DFT results

barium dititanate [Pnma] (under biaxial strain of +1.5% in the (100) plane) was studied in GW (G0W0 from r2SCAN), where its calculated Eg (direct) equals 5.012 eV.
Within SevenNet-l3i5 (machine-learned potential), MgAu2CoC [P4/mmm] is found to have a formation enthalpy of 0.3 eV/atom.
FeRh2Ge [I4/mmm] (ferromagnetic alignment) was studied in DFT (r2SCAN), where its magnetization M equals 1.0 μB per atom. Measurements on FeRh2Ge (L21 type, tetragonally distorted, I4/mmm) find a saturation moment per atom of 0.547 μB (77 K, in 3 kOe field, may be unsaturated).
MnIrBi3 [Cmmm] was studied in MACE-MPA-0 (machine-learned potential) (remark: doubtful: it relaxed to a cell whose proportions differ from the given one's by over 8%), where its volume equals 26 Å³/atom.
Within MACE-MPA-0 (machine-learned potential), CuCoNiSn2 [P3m1] is found to have an elastic constant C44 of 38.04 GPa, a Poisson's ratio (Voigt–Reuss–Hill average) of 0.342, a longitudinal wave velocity of the polycrystalline aggregate of 4.339 km/s, an isotropic aggregate VS of 2.125 km/s and a Debye temperature from elastic constants of 281.7 K.
BaZn2Si [R3m] was studied in r2SCAN+rVV10, where its volume equals 23 Å³/atom.
Within DFT-PBEsol, TaCo6Cu [P4/mmm] (+3% uniaxial strain along [001]) is found to have a volume of 11 Å³/atom.
Within N12, gadolinium stannate [Fd-3m] is found to have a maximum spin magnetic moment on a single atom of 6.741 Bohr magnetons. Measurements on Gd2Sn2O7 (Fd-3m) find an ordered moment of 6 μB (pyrochlore, for Gd, 0.1 K, powder neutron diffraction).
Within PET-OMat-S (machine-learned potential), Sc3Pd [Cmcm] (remark: without LO-TO splitting) is found to have an ω_max(Γ) of 214 cm⁻¹.
MgScTa [I4mm] was studied in DFT (LDA), where its volume equals 20 Å³/atom.
Within HSE06+D3(BJ), SiHBr3 [P6_3] is found to have a calculated electronic band gap of 5.9 eV.
Within DFT (r2SCAN), Nb5Te4 [I4/m] (-1% biaxial strain in the (001) plane) is found to have a volume of 22 Å³/atom. In experiments on unstrained Nb5Te4 (I4/m), the volume is 21.63 Å³/atom (diffraction).